When RbOsO3 [P-6m2] is calculated with r2SCAN, the energy of formation is -1.41 eV/atom.
We ran r2SCAN+rVV10 on Ba2Lu2S5 [Amm2] and found that its energy of formation is -2.37 eV/atom.
In the lab, LiFePO4 (Pnma) shows a formation enthalpy of -1616 kJ/mol (high-temperature drop calorimetry). When LiFePO4 [Cmcm] is calculated with PBE+U, the energy of formation is -2.37 eV/atom.
We ran r2SCANh on Sr5Ta4O15 [P-3c1] and found that its energy of formation is -3.34 eV/atom.
When Li2Mg2Mn3As4 [I-42m] is calculated with r2SCAN, the energy of formation is -0.66 eV/atom.
When TlAgW2O8 [P2] is calculated with r2SCAN, the energy of formation is -1.74 eV/atom.
In experiments on TlF (Pbcm), the formation enthalpy is -325 kJ/mol (298 K). When orthorhombic thallium monofluoride [Pbcm] is calculated with HSEsol, the energy of formation is -1.70 eV/atom.
We ran r2SCAN on K7NbSiSe8 [P-4] and found that its energy of formation is -1.23 eV/atom.
When Co8H [P-3m1] is calculated with r2SCAN, the energy of formation is 0.03 eV/atom.
When Li4SiTe4 [I-42m] is calculated with r2SCAN, the energy of formation is -0.77 eV/atom.
When Ba2LaUO6 [P21/c] is calculated with r2SCAN, the energy of formation is -3.50 eV/atom.
When LaFeSiH [P4/nmm] is calculated with r2SCAN, the energy of formation is -0.60 eV/atom.